| compound | space group | system | theory | remark | result | experiment |
|---|---|---|---|---|---|---|
| RbH3O2 | Cmc21 | K substituting for Rb, 1 in 6 | HSE06 | - | a-axis lattice constant 4.178 Å; cell parameter along the b axis 11.24 Å; c lattice constant 5.976 Å; average bond length at the dopant site (22 nearest neighbors) 3.101 Å; change in average atomic volume -1.719 % | - |
| Zr$_{2}$VGe$_{6}$ | C222, orthorhombic | - | r2SCAN | - | a-axis lattice constant 5.019 Å; cell parameter along the b axis 8.792 Å; c lattice constant 6.901 Å; ρ$_{calc}$ 7.299 g/cm^3; average nearest-neighbor distance 2.670 Å; average bond length from Zr to its 10 closest atoms 2.857 Å | - |
| Ba$_{4}$SbTe$_{2}$Cl | I4/mmm, tetragonal | - | r2SCAN | - | a-axis lattice constant 6.969 Å; c lattice constant 14.03 Å | - |
| Ca$_{2}$Al$_{2}$O$_{5}$ | Fmmm, orthorhombic | In atom occupying an Al lattice site ($\mathrm{In_{Al}}$) (4-fold site), 1 in every 8 substituted | r2SCAN | - | a-axis lattice constant 7.462 Å; cell parameter along the b axis 7.560 Å; c lattice constant 14.79 Å; average bond length at the dopant site (4 nearest neighbors) 2.042 Å; change in average atomic volume 1.912 % | - |
| NiV2O6 | Amm2 | - | HSE06 | - | a-axis lattice constant 5.132 Å; cell parameter along the b axis 5.440 Å; c lattice constant 9.325 Å; ρ$_{calc}$ 3.273 g/cm^3; average nearest-neighbor distance 1.736 Å; closest atom–atom distance 1.549 Å | - |
| Ti4Co7Ge6 | Im-3m | Ni substituting for Ti, 12.5% Ni | r2SCAN | - | a-axis lattice constant 7.566 Å; average bond length at the dopant site (12 nearest neighbors) 2.646 Å; change in average atomic volume -0.975 % | - |
| body-centered tetragonal Sn | I4/mmm, tetragonal | - | r2SCAN | - | a-axis lattice constant 4.053 Å; c lattice constant 3.314 Å; ρ$_{calc}$ 7.240 g/cm^3; average nearest-neighbor distance 3.311 Å; closest atom–atom distance 3.311 Å | a = 3.182, c = 5.831 Å (diffraction); Sn (β (white), I41/amd): density 7.31 g/cm³ (293 K) |
| HfFeIr2Co2Ga2 | P-4m2 | - | PBEsol | - | a-axis lattice constant 4.011 Å; c lattice constant 6.642 Å | - |
| Nb3Mo3AgAl | R3 | - | r2SCAN | - | a-axis lattice constant 7.214 Å; c lattice constant 8.796 Å | - |
| MgAu3Cu | C2/c | Pb substituting for Mg, 1 in 6 | r2SCAN | - | a-axis lattice constant 4.844 Å; cell parameter along the b axis 14.71 Å; c lattice constant 4.837 Å; average bond length at the dopant site (12 nearest neighbors) 2.995 Å; change in average atomic volume 2.657 % | - |
| Sr$_{2}$P$_{2}$O$_{7}$ | C2/m, monoclinic | - | PBEsol | - | a-axis lattice constant 7.147 Å; cell parameter along the b axis 9.602 Å; c lattice constant 4.770 Å; ρ$_{calc}$ 3.594 g/cm^3; average nearest-neighbor distance 1.707 Å; angle between the a and c axes of the conventional cell 99.71 ° | Sr2P2O7 (α, Pna21): density 3.65 g/cm³ (X-ray) |
| Ag2SnTe3 | Fdd2 | Pb substituting for Ag (site 1 of 3), 1 in 8 | r2SCAN | - | a-axis lattice constant 9.175 Å; cell parameter along the b axis 28.31 Å; c lattice constant 12.88 Å; average bond length at the dopant site (4 nearest neighbors) 3.160 Å; change in average atomic volume 3.748 % | - |
| RuI$_{3}$ | P6$_{3}$/mcm, hexagonal | Co atom occupying a Ru lattice site ($\mathrm{Co_{Ru}}$), 1 in every 6 substituted | r2SCAN+rVV10 | - | a-axis lattice constant 6.977 Å; c lattice constant 6.247 Å; average bond length at the dopant site (6 nearest neighbors) 2.610 Å; change in average atomic volume 1.799 % | - |
| Ti5NbCo6 | Immm | - | r2SCAN | - | a-axis lattice constant 4.046 Å; cell parameter along the b axis 6.533 Å; c lattice constant 11.73 Å; ρ$_{calc}$ 7.346 g/cm^3; average nearest-neighbor distance 2.496 Å; closest atom–atom distance 2.445 Å | - |
| Pd$_{3}$V$_{2}$S$_{8}$ | - | P atom occupying a S lattice site ($\mathrm{P_{S}}$) (3-fold site) in a sheet, 12.5% P-doped | PBEsol | - | a-axis lattice constant 7.109 Å; thickness t measured between outermost atomic centres 7.777 Å; relative change in area per atom -0.679 % | - |
| CrFe$_{4}$Rh | F$\bar{4}$3m, cubic | - | PBEsol | doubtful | a-axis lattice constant 6.509 Å | - |
| CsCl-type CoSi | - | Pd atom occupying a Co lattice site ($\mathrm{Pd_{Co}}$), 1 in every 16 substituted | r2SCAN | - | a-axis lattice constant 2.781 Å; average bond length at the dopant site (8 nearest neighbors) 2.473 Å; change in average atomic volume 1.872 % | - |
| Zr$_{3}$W$_{3}$Al$_{2}$C$_{4}$ | P$\bar{3}$m1, trigonal | vanadium atom occupying a Zr lattice site (6-fold site), 1 in every 12 substituted | r2SCAN | - | a-axis lattice constant 3.126 Å; c lattice constant 19.26 Å; average bond length at the dopant site (6 nearest neighbors) 2.216 Å; change in average atomic volume -1.183 % | - |
| Ge$_{2}$Si$_{3}$ | Imma, orthorhombic | Ga atom occupying a Si lattice site ($\mathrm{Ga_{Si}}$) (site 1 of 3), 16.7% Ga-doped | r2SCAN | - | a-axis lattice constant 3.902 Å; cell parameter along the b axis 3.889 Å; c lattice constant 28.26 Å; average bond length at the dopant site (4 nearest neighbors) 2.462 Å; change in average atomic volume 1.672 % | - |
| HfRu$_{3}$C | Pm$\bar{3}$m, cubic | Ta atom occupying a Hf lattice site ($\mathrm{Ta_{Hf}}$), 1 in every 8 substituted | r2SCAN | - | a-axis lattice constant 4.055 Å; average bond length at the dopant site (12 nearest neighbors) 2.825 Å; change in average atomic volume -0.333 % | - |
| La$_{2}$Pt$_{5}$Zn$_{5}$ | Pmmm, orthorhombic | - | r2SCAN | - | a-axis lattice constant 4.270 Å; cell parameter along the b axis 5.366 Å; c lattice constant 9.513 Å | - |
| HfGe | Fm$\bar{3}$m, cubic | - | r2SCAN | - | a-axis lattice constant 5.417 Å | - |
| Y4CuZn2Ga | R-3m | Mg substituting for Zn, 1 in 8 | r2SCAN | - | a-axis lattice constant 5.027 Å; c lattice constant 24.65 Å; average bond length at the dopant site (8 nearest neighbors) 3.175 Å; change in average atomic volume 1.068 % | - |
| Zn$_{2}$SiO$_{4}$ | P$\bar{3}$m1, trigonal | - | r2SCAN | - | a-axis lattice constant 5.963 Å; c lattice constant 4.852 Å | - |